- MoCr2Si6 (C222): DFT-PBE atomic volume 12.5 A^3/atom
- fluorite-type SrCl2(110) slab, 12.2 Å slab: HSE06@PBE electron affinity (EA) 1.32 eV
- rock-salt HfN (Fm-3m), (110) surface, 7.9 Å film: DFT-PBE E_vac − EF 3.58 eV; vs observed: HfN (Fm-3m): work function 3.7 eV
- Zr2MoWO10 (No. 8): DFT-PBE hole effective mass (harmonic mean over directions) 1.858 m₀
- GeSi2C2Sn (No. 156), neutral Ge_Si (next to 4 C), 24-site supercell, all Δμ = 0 relative to the elemental phases: DFT-PBEsol formation energy 0.68 eV
- H2InCrO4 (Pm), Sn substituting for In, 1 in 4: WC (remark: doubtful: the moment doesn't fit the electron count, so bands are partly filled on this k-mesh) total spin moment per cell 11.67 μ_B, highest spin moment of any atom 2.794 μ_B
- C54 TiGe2(001) slab (No. 70), 10.9 Å slab: DFT-r2SCAN surface energy γ 1.65 J/m²
- SnGe7Si4 (No. 8), P_Si (site 4 of 4), 25% P substitution: DFT (LDA) computed occupied-unoccupied gap 0.000 eV
- zinc-blende SiGe(110) slab, 3.9 Å layer with hydrogen surface passivation: PBE0@PBE electron affinity (EA) 2.18 eV
- Si4GeC3 (No. 215), neutral Si_C, 32-site supercell, all Δμ = 0 relative to the elemental phases: DFT-PBEsol formation energy 0.41 eV
- W4Ag(110) slab (No. 139), 4.6 Å slab: DFT-PBEsol average DOS within approximately ±0.2 eV of the Fermi level 0.971 states/eV per atom
- ferroelectric LiTaO3, neutral Va_Ta, 40-atom host supercell: DFT-PBE (remark: doubtful: the moment doesn't fit the electron count, so bands are partly filled on this k-mesh) computed largest energy gap near the Fermi level 2.422 eV, computed occupied-unoccupied gap 0.000 eV; vs observed: undoped LiTaO3 (R3c): band gap 4.7 eV
- B20 NiSi: DFT-PBE average DOS within approximately ±0.4 eV of the Fermi level 0.374 states/eV per atom
- CuPt-ordered In2SbAs(11-20) slab, 9.1 Å slab: DFT-PBE surface energy γ 0.35 J/m²
- GaAl5AsP5 (No. 25): PET-OMat-S (machine-learned potential) GH 45.97 GPa, VRH Young's modulus 115.4 GPa, maximum zone-centre vibrational frequency of the computational cell 445.9 cm-1, enthalpy of mixing ΔH_mix from the Pmm2 end members GaAl5As6 and GaAl5P6 4.432 meV atom⁻¹, Voigt-Reuss-Hill Poisson ratio ν_VRH 0.255, empirical Vickers hardness estimate 6.942 GPa
- TiSe(100) slab (No. 62), 6.4 Å slab: PET-OMAD-S (machine-learned potential) (remark: doubtful: the cells may differ in a second way, such as a distortion that only some of them made, so their differences needn't come from the stated change) surface energy γ 1.45 J/m²
- Ni(311) slab (No. 225), 9.5 Å slab: ADP (force field) surface energy γ 2.34 J/m²; vs observed: Ni (Fm-3m): mean surface energy 2.28 J/m² (solid-vapor surface)
- ZrNbC2 (No. 166), neutral Va_C, 28-site supercell, all Δμ = 0 relative to the elemental phases: DFT-PBEsol formation energy 0.51 eV
- HfZrGe2O8 (No. 82): DFT-r2SCAN computed energy band gap 4.49 eV
- CoSi (No. 146), ε_biaxial = +1.6%, strain plane (111): DFT-PBEsol lattice parameter a 6.302 Å, c lattice constant 7.512 Å
- Al4HfZrC5 (No. 8), Ge_Al (site 2 of 4), 1 out of 12: DFT-PBE lattice parameter a 5.777 Å, lattice parameter b 3.336 Å, c lattice constant 13.86 Å, average distance from the dopant site to its 4 nearest neighbors 1.996 Å, volume change per atom -0.012 %
- LiSbSe2 (No. 166): PBE+D3(BJ) computed largest energy gap near the Fermi level 0.586 eV, computed occupied-unoccupied gap 0.586 eV
- Al2InN3 (No. 36): MACE-MPA-0 (machine-learned potential) polycrystalline shear wave velocity 4.397 km s⁻¹, Debye characteristic temperature from elastic data 634.5 K
- GeS(11-20) slab (No. 160), 3.8 Å slab: HSE06@PBE ionisation energy 5.36 eV; vs observed: GeS (orthorhombic layered, Pnma): ionisation energy 5.74 eV (XPS)